DFT results

Task: estimate the rigid-ion Morse (force field) result for hexagonal delafossite CuScO2 (-3% uniaxial strain parallel to [1-100]).
Answer: energy relative to the unstrained structure 7.227 meV/atom and uniaxial tensile stress (negative in compression) -6.051 GPa

Q: What does DFT-r2SCAN give for Cd2KRbAs2 [P-3m1, trigonal]?
A: The volume is 31.0 Å^3/atom.

Q: What does r²SCAN+D3(BJ) give for AlGaTeSe2 [Cm]?
A: The largest normal-mode wavenumber at the simulation cell's Brillouin-zone center is 345.9 cm⁻¹.

Q: What does DFT-r2SCAN give for RbO2Cl [Cmcm, orthorhombic] (under +3.6% shear between [001] and [100])?
A: The energy relative to the unstrained structure is 0.461 meV/atom and the shear stress is 0.206 GPa.

Task: estimate the optB88-vdW result for Sc2InAl3Sb6 [Pm].
Answer: DOS near EF (about ±0.4 eV) 0.423 states/eV per atom

Task: estimate the DFT-r2SCAN result for BaSr2NiO4 [C2/c].
Answer: volume 16.5 Å^3/atom

Task: estimate the DFT-PBEsol result for In2Mg2IBr3Cl2 [Fmmm, orthorhombic].
Answer: Debye temperature ΘD from the average sound velocity 217.0 K

Task: estimate the SevenNet-0 (machine-learned potential) result for CuW7 [C2/m, monoclinic].
Answer: VRH shear modulus G 37.86 GPa, E_Hill 108.9 GPa, isotropic Poisson ratio (VRH) 0.438, longitudinal sound velocity vl (polycrystalline) 4.401 km s⁻¹, vt (polycrystal) 1.458 km s⁻¹ and Debye temperature ΘD from the average sound velocity 197.1 K

Experimentally, FeF3 (R-3c) has a volume of 12.98 Å³/atom (diffraction).
Task: estimate the DFT-PBEsol result for rhombohedral FeF3 [R-3c] (remark: not the ground state).
Answer: volume 12.9 Å^3/atom

Task: estimate the DFT-r2SCAN result for Al4CN2O [I-42m, tetragonal].
Answer: lowest q = 0 optical phonon frequency ν_opt (minus sign if imaginary) 317.2 cm⁻¹, average lattice thermal conductivity at 300 K 90.19 W/m·K, phonon thermal conductivity κph in the plane normal to c at 300 K 90.74 W/m·K, c-axis component of the lattice thermal conductivity tensor at 300 K 89.08 W/m·K and orientation-averaged phonon thermal conductivity at 300 K for isotopically pure material 90.33 W/m·K

Q: What does DFT-r2SCAN give for KRb2Cl3 [P-3m1, trigonal]?
A: The average electron effective mass is 0.44 mₑ.

Q: What does optB86b-vdW give for NbHfCo4Si4 [Cmmm, orthorhombic] (+2.4% uniaxial strain parallel to [100])?
A: The DOS near EF (about ±0.2 eV) is 0.540 states/eV per atom.

Q: What does DFT-PBEsol give for Sn2AuAg [P4/mmm, tetragonal] (remark: without LO-TO splitting)?
A: The highest Γ-point phonon frequency is 113 cm⁻¹.

Q: What does vdW-DF-cx give for H2Hg2O3 [P-3m1, trigonal] (in the H2Cd2O3 lattice)?
A: The lowest q = 0 optical phonon frequency ν_opt (minus sign if imaginary) is -269.0 cm⁻¹.

Task: estimate the PET-OMat-S (machine-learned potential) result for ZrMgBaSe4 [P4/nbm, tetragonal] ((001) plane strained biaxially by +2.4%, remaining dimensions unchanged) (remark: without LO-TO splitting).
Answer: highest Γ-point phonon frequency 319 cm⁻¹

Task: estimate the DFT-r2SCAN result for Al2Ag2La [I4/mmm, tetragonal] (+3% [110] uniaxial strain, lateral dimensions fixed).
Answer: mean distance to the closest neighbouring atom 2.789 angstrom, minimum distance from La to its nearest neighbors 3.457 angstrom and distance from La to its farthest first-shell neighbor 3.546 angstrom

In experiments on SrSnO3 (Pnma), the volume is 13.13 Å³/atom (diffraction).
Q: What does PET-MAD-S 1.6 (machine-learned potential) give for SrSnO3 [Imma]?
A: The volume is 13.3 Å^3/atom.

Task: estimate the SOGGA result for TiLa2MgO6 [P21/c, monoclinic] (remark: doubtful: it includes the strain energy of another functional's geometry).
Answer: heat of formation -3.33 eV/atom

Task: estimate the DFT-PBEsol result for AuAg3Se2 [R-3c, rhombohedral].
Answer: lowest q = 0 optical phonon frequency ν_opt (minus sign if imaginary) -40.65 cm⁻¹

Q: What does DFT-HSE06 give for NbCu2As2 [P-3m1, trigonal]?
A: The DOS near EF (about ±0.2 eV) is 0.525 states/eV per atom, the VRH shear modulus G is 42.73 GPa, the E_Hill is 115.4 GPa, the elastic stiffness c11 is 190.3 GPa, the elastic stiffness c12 is 90.00 GPa and the elastic stiffness c13 is 104.3 GPa.

Q: What does DFT-PBEsol give for Cr5Pt [Cmmm] (remark: doubtful)?
A: The net magnetization is 0.51 μ_B/atom.

Task: estimate the r²SCAN+rVV10 result for Sn3GeO4 [I4mm].
Answer: largest normal-mode wavenumber at the simulation cell's Brillouin-zone center 550.8 cm⁻¹

Q: What does DFT-PBEsol give for GaYH6 [R-3m, rhombohedral] (+2% biaxial strain parallel to (0001))?
A: The lowest q = 0 optical phonon frequency ν_opt (minus sign if imaginary) is 113.3 cm⁻¹.

Q: What does DFT-PBEsol give for InAl2P2N [Imm2] (remark: without LO-TO splitting)?
A: The highest Γ-point phonon frequency is 709 cm⁻¹.

Task: estimate the DFT-PBEsol result for ScAg2F5 [Immm, orthorhombic].
Answer: volume 14.2 Å^3/atom

Task: estimate the MACE-MPA-0 (machine-learned potential) result for IrV3Zr2 [R-3m, rhombohedral].
Answer: VRH shear modulus G 54.22 GPa, E_Hill 146.9 GPa, elastic stiffness c11 228.3 GPa, elastic stiffness c12 136.5 GPa, elastic stiffness c13 129.0 GPa and elastic stiffness c33 277.9 GPa

Q: What does DFT-HSE06 give for KNaAg2Te2 [P-3m1]?
A: The calculated Eg (direct) is 1.309 eV.

Task: estimate the r²SCAN+SOC result for MoNb2TiN4 [Pmm2, orthorhombic].
Answer: DOS near EF (about ±0.2 eV) 0.177 states/eV per atom

Task: estimate the SG4 result for ZnPt6Sb [Fm-3m, cubic].
Answer: DOS near EF (about ±0.2 eV) 0.611 states/eV per atom, VRH shear modulus G 71.05 GPa, E_Hill 194.1 GPa, elastic stiffness c11 311.6 GPa, elastic stiffness c12 205.5 GPa and elastic stiffness c44 86.36 GPa

Task: estimate the r²SCAN+SOC result for Cd4S3Se [I4/mmm, tetragonal].
Answer: heat of formation -0.71 eV/atom

Task: estimate the DFT-PBEsol result for rubidium tantalate (RbTaO3) [R-3, rhombohedral].
Answer: elastic stiffness c13 30.28 GPa, elastic stiffness c33 75.32 GPa, elastic stiffness c44 23.12 GPa, isotropic Poisson ratio (VRH) 0.303, longitudinal sound velocity vl (polycrystalline) 4.291 km s⁻¹ and vt (polycrystal) 2.282 km s⁻¹

Task: estimate the DFT-r2SCAN result for Zn3CdTeSSe2 [Amm2, orthorhombic] (remark: without LO-TO splitting).
Answer: highest Γ-point phonon frequency 257 cm⁻¹